First-principles data

| Formula | Symmetry | Functional | Average volume per atom [Å^3/atom] | experimental value |
|---|---|---|---|---|
| MoS2 | P-6m2 | PET-OMAD-S+D3(BJ) (machine-learned potential) | 16.8 | MoS2 (R3m): volume = 17.68 Å³/atom (diffraction) |
| CdHg2ZnTe4 | R3m | r2SCAN meta-GGA | 27.1 | - |